DFT results

Within HSE06@PBE, ZrCs2Br3I3 (R3m) is found to have a computed min. direct gap of 3.276 eV.
Ga3As2Sb (Imm2) (-3% biaxial strain in the (100) plane) was studied in DFT-PBEsol, where its lowest zone-centre optic mode frequency (negative when imaginary) equals 55.58 cm-1.
Within DFT (LDA), 1T-VTe2 (remark: doubtful) is found to have a mean atomic volume of 23 Å³ per atom. In the lab, VTe2 (C2/m) shows a volume of 24.47 Å³/atom (diffraction).
TaAsCl (R3m) (at 0.5 GPa) was studied in PBE+D3(BJ), where its mean atomic volume equals 19 Å³ per atom.
AgTe3 (Im-3m) (-1.5% uniaxial strain along [111]) was studied in DFT-PBE, where its a-axis length equals 6.139 Å, its mass density equals 7.045 g/cm3, its mean distance to the closest neighbouring atom equals 3.070 Å, its shortest center-to-vertex distance in the Ag coordination polyhedron equals 3.070 Å, its longest Ag–X distance (X = first-shell neighbor) equals 3.070 Å and its strain averaged over the two transverse directions equals 0.581 %.
MnP-type NiGe (+3.38% shear strain between [100] and [010]) was studied in PET-OMAD-S (machine-learned potential), where its energy difference ΔE with respect to the unstrained lattice equals 5.081 meV per atom and its shearing stress equals 3.700 GPa.
AlRu3 (Fm-3m) was studied in DFT (LDA), where its stiffness matrix element C44 equals 99.29 GPa and its VRH Poisson's ratio equals 0.440.
Within HSE06@PBE, HfSi3O8 (P2) (-0.75% biaxial strain in the (001) plane) is found to have a computed min. direct gap of 6.812 eV.